DFT (r2SCAN) gives hexagonal BPt₂Tm (P6₂22, #180) a volume of 16 Å³/atom.

DFT (r2SCAN) predicts that rhombohedral SSb₄Te₂ (R3̄m, #166) has a volume of 32 Å³/atom.

DFT (r2SCAN) predicts that Hf8As16H (Pm) (no spin) has a volume of 18 Å³/atom.

DFT (r2SCAN) gives monoclinic zirconium dioxide (P2₁/c, #14) (spin-restricted) a volume of 12 Å³/atom. In the lab, ZrO2 (P21/c) shows a volume of 11.70 Å³/atom (diffraction).

r²SCAN+D4 gives orthorhombic Au₂O₁₀Se₃ (Cmc2₁, #36) a volume of 15 Å³/atom.

r²SCANh predicts that cubic Ge₁₅O₄₈RuSr₁₆ (Fm3̄m, #225) has a volume of 11 Å³/atom.

DFT (r2SCAN) gives triclinic O₁₀SrV₄ (P1̄, #2) a volume of 13 Å³/atom.

DFT (r2SCAN) gives AuSi31 (Cm) a volume of 20 Å³/atom.

DFT (r2SCAN) gives trigonal Ti₂N (dititanium nitride) (P3̄1m, #162) a volume of 12 Å³/atom. Experiment gives Ti2N (I41/amd) a volume of 12.58 Å³/atom (diffraction).

HSE06+D3 predicts that LaGaSe2 (Pm) has a volume of 23 Å³/atom.

DFT (r2SCAN) predicts that Zr6C2N (P42/mnm) has a volume of 17 Å³/atom.

r²SCANh gives cubic C₂₇PdSi₂₆ (F4̄3m, #216) a volume of 10 Å³/atom.